Computed values

Formula, Space group, System, experimental value, Theory, Remark, Result
MgO, Fm-3m, "neutral F interstitial, 54-atom cell", -, PBEsol, -, net spin moment of the cell 1 μB; largest spin moment on one atom 0.567 μB
ordered GeS0.25Se0.25Te0.5, Pm, "two-dimensional structure, 1 layer", -, r2SCAN, -, ionization energy 4.3 eV
ordered In0.25Ga0.5Al0.25As, Cm, -, -, PBE+D3, doubtful: it includes the strain energy of another functional's geometry, energy of formation -0.4 eV/atom
ordered Mg0.4Cd0.6Se0.2Te0.8, Cm, -, -, PBE, -, energy of formation -0.7 eV/atom
diindium pentatelluride (In2Te5), I4/m, -, -, PBEsol, -, shear modulus (Hill average) 15.61 GPa; Young's modulus (Hill average) 37.36 GPa; elastic constant C11 44.23 GPa; elastic constant C12 4.40 GPa; elastic constant C13 8.58 GPa; elastic constant C33 55.06 GPa
MgGeFe4O8, F-43m, "neutral O vacancy (next to 3 Fe and 1 Mg), 28-atom cell, from the pure elements", -, WC, doubtful: it includes the strain energy of another functional's geometry, defect formation energy 3.6 eV
Al, -, "(111) film, about 12 Å thick, with Cu for the outermost Al", -, revPBE, "doubtful: the k-mesh, or the interpolation on it, may be too coarse", density of states within about 0.2 eV of the Fermi level 0.307 states/eV per atom
palladium (Pd), Fm-3m, "(111) face, 9.1 Å film", "work function = 5.16 eV (single crystal, (111) face)", PBE, -, work function 5.3 eV
RbKTiCl6, F-43m, -, -, r2SCAN, -, density 2.645 g/cm³; mean distance to the nearest neighbour 2.604 Å; lattice constant a 9.890 Å; mean distance from K to its 12 nearest neighbours 3.499 Å; mean distance from Rb to its 12 nearest neighbours 3.499 Å
B1 indium(III) nitride, -, "(001) face, 9.3 Å film", -, PBEsol, -, mean distance to the nearest neighbour 2.306 Å; distance between the film's outermost nuclei 6.950 Å; shortest distance between two atoms 2.302 Å
HfNTi, Cmmm, "neutral N vacancy defect (v(N)) (next to 4 Hf and 2 Ti), 24-atom cell, from the pure elements", -, PET-OMat-S (machine-learned potential), -, defect formation energy 4.3 eV
tetragonal SiS2, I-42d, "(110) surface, 13.3 Å film", -, PBE, doubtful: it includes the strain energy of another functional's geometry, surface energy 0.6 J/m2
ordered AlTe0.5Se0.5, -, "substitutional As on the Te site (As(Te)) (site 3 of 3) in a sheet, 16.7% As", -, PBE+D3(BJ), -, net spin moment of the cell 1 μB; largest spin moment on one atom 0.406 μB
ordered Si2.5Ge1.5C, R3m, "neutral C vacancy defect (v(C)) (site 2 of 2), 30-atom cell, from the pure elements", -, PET-OMat-S (machine-learned potential), -, defect formation energy -1.0 eV
elemental silicon (Si), -, "(001) surface slab, about 10 Å thick, with Pb for the outermost Si", -, optB88-vdW, doubtful, density of states within about 0.2 eV of the Fermi level 0.336 states/eV per atom
half-Heusler PdSbSc, F-43m, "(110) face, 8.9 Å film", -, BLYP, doubtful: it includes the strain energy of another functional's geometry, surface energy 0.8 J/m2
lithium tetraselenophosphate (Li3PSe4), I-42m, -, -, SevenNet-0+D3(BJ) (machine-learned potential), -, volume 22 Å³/atom
alpha-SnSe, Pnma, -, SnSe (Fm-3m): volume = 27.27 Å³/atom (diffraction), r2SCAN+rVV10, -, volume 27 Å³/atom
Ga2LiRu, Fm-3m, -, -, LDA, doubtful: it includes the strain energy of another functional's geometry, energy of formation -0.3 eV/atom
4H-carborundum, -, "(10-10) face, 5.3 Å film, hydrogen-capped", -, PBE+D3, -, ionization energy 5.1 eV
AlTaO4, C2/m, "(001) surface, 12.4 Å film", -, PBE, -, ionization energy 6.8 eV
zinc silicon nitride (ZnSiN2), R3m, "(11-20) face, 9.3 Å film", -, PBE, -, surface energy 0.9 J/m2
SnSiGe2, Pmn21, "(100) surface, 4.1 Å film, hydrogen-capped", -, PBE, -, calculated band gap 1.9 eV
AlLaTe3, I-4m2, -, -, PBEsol, -, volume 36 Å³/atom